Computed values

Q: What does r2SCAN meta-GGA give for Nb5Si2 [Cmce]?
A: The formation energy is -0.5 eV per atom.

Q: What does r2SCAN meta-GGA give for CoGe2Ni2 [P2_1/m]?
A: The mean atomic volume is 12 Å³/atom.

Q: What does r2SCAN meta-GGA give for N3Si2Y [P2_1/c]?
A: The density is 4.06 g/cm^3, the formation energy with respect to competing phases is 69 meV atom⁻¹ and the cohesive energy per atom is 6.02 eV per atom.

Task: estimate the r²SCAN+rVV10 result for Rh2SeSi2 [P6_3/mmc].
Answer: mean atomic volume 16 Å³/atom

Task: estimate the r²SCAN+U result for GeNi2O5Zn [P2_1/m].
Answer: net magnetic moment μ 0.0 μB per atom

Q: What does r2SCAN meta-GGA give for BaLaNiRuO6 [R3]?
A: The net magnetic moment per magnetic atom with unconstrained spin directions is 0.00 μB.

Task: estimate the r2SCAN meta-GGA result for Cu2IrO4 [P-1].
Answer: highest magnetic moment on any atom 0.55 μB, saturation magnetization 0.14 T, magnitude of the spin polarization at the Fermi level 75 % and energy by which FM order is favored over the best competing order -28 meV per magnetic atom

Q: What does r2SCAN meta-GGA give for the (01-12) surface of Mn4ScTi [R3m]?
A: The surface energy γ is 1.9 J/m^2.

Task: estimate the G0W0@r²SCAN result for GeP2 [Pbam] (start: r²SCAN).
Answer: lowest direct r2SCAN+G0W0 bandgap 2.03 eV and ΔEg (direct minus fundamental, G0W0 from r²SCAN) 0.00 eV

Task: estimate the HSE06 hybrid DFT result for NbO8V7 [Cmm2].
Answer: highest magnetic moment on any atom 2.17 μB and saturation magnetization 0.00 T

Experiment gives CuO (tenorite, C2/c) a density of 6.508 g/cm³ (299 K).
Task: estimate the r²SCAN+U result for CuO [C2/c].
Answer: density 6.81 g/cm^3

Task: estimate the r2SCAN meta-GGA result for As4Co3Ga4MnO12Sr8 [P-42m] (remark: the magnetic order is undecided).
Answer: net magnetic moment μ 0.1 μB per atom

Task: estimate the r²SCAN+rVV10 result for Sc3Se5 [C2/m].
Answer: density 4.63 g/cm^3, formation energy with respect to competing phases 67 meV atom⁻¹ and cohesive energy per atom 5.05 eV per atom

Q: What does r2SCAN meta-GGA give for the (210) surface of NaInSnO4 [P4122]?
A: The surface energy γ is 1.2 J/m^2.

Task: estimate the r²SCAN+rVV10 result for TiCoNi2Sb4 [R-3m].
Answer: net magnetic moment μ 0.0 μB per atom

Q: What does r2SCAN meta-GGA give for the (110) surface of GeO6Tc2 [P4_2/mnm]?
A: The surface energy γ is 1.3 J/m^2.

Task: estimate the a study of an altermagnet's splitting in HSE06 (with r²SCAN's k-mesh correction) result for Ho2CuO4 [Cmce] (remark: from a coarse k-mesh).
Answer: average altermagnetic spin splitting (HSE06) 0.017 eV

Q: What does HSE06+D3 give for C2N4O4S3 [C2/c]?
A: The net magnetic moment μ is 0.0 μB per atom.

Q: What does r2SCAN meta-GGA give for Hf3N6Ti2 [C2/m]?
A: The calculated energy band gap is 0.0 eV.

Q: What does r2SCAN meta-GGA give for In3Ti2N5 [P1]?
A: The mean atomic volume is 14 Å³/atom.

Task: estimate the r²SCAN+U result for CuNiCoFeO4 [P4/nmm].
Answer: net magnetic moment μ 0.0 μB per atom

As measured, O2Ru (P42/mnm) has a bulk modulus of 270 GPa (single crystal, high-pressure single-crystal X-ray diffraction).
Q: What does r2SCAN meta-GGA give for O2Ru [Pbcn]?
A: The bulk modulus B0 is 251 GPa.

Q: What does r²SCAN+rVV10 give for CoSb2Te5 [C2/m]?
A: The net magnetic moment μ is 0.0 μB per atom.

Q: What does r²SCAN+rVV10 give for La2Ni2Se5 [C2]?
A: The formation energy is -1.3 eV per atom.

Task: estimate the r²SCAN+U result for CoF3 [I4_1/a].
Answer: bulk modulus B0 50 GPa

In the lab, Ge (Fd-3m) shows a surface energy of 1.06 J/m² ({111} implied).
Task: estimate the r2SCAN meta-GGA result for the (11-24) surface of 4H-Ge [P6_3/mmc].
Answer: surface energy γ 1.1 J/m^2

Q: What does HSE06 hybrid DFT give for AlO6ScY2 [P2_1/c]?
A: The calculated smallest direct gap is 6.47 eV and the calculated band gap with SOC is 6.29 eV.

Q: What does r2SCAN meta-GGA give for Ir2Sc [Cmmm]?
A: The net magnetic moment μ is 0.0 μB per atom.

Task: estimate the r2SCAN meta-GGA result for BaIrTe3 [P6_3/mmc].
Answer: density 7.31 g/cm^3, formation energy with respect to competing phases 294 meV atom⁻¹, cohesive energy per atom 3.96 eV per atom and DOS at EF 0.90 per eV per atom

Q: What does r2SCAN meta-GGA give for the (010) surface of RhV4 [C2/m]?
A: The work function Φ is 4.5 eV.

Q: What does r2SCAN meta-GGA give for CuGaSi2 [P3m1]?
A: The formation energy is 0.0 eV per atom.

Task: estimate the r2SCAN meta-GGA result for Ca3TiOS4 [P-1].
Answer: density 2.73 g/cm^3, formation energy with respect to competing phases 67 meV atom⁻¹ and cohesive energy per atom 5.22 eV per atom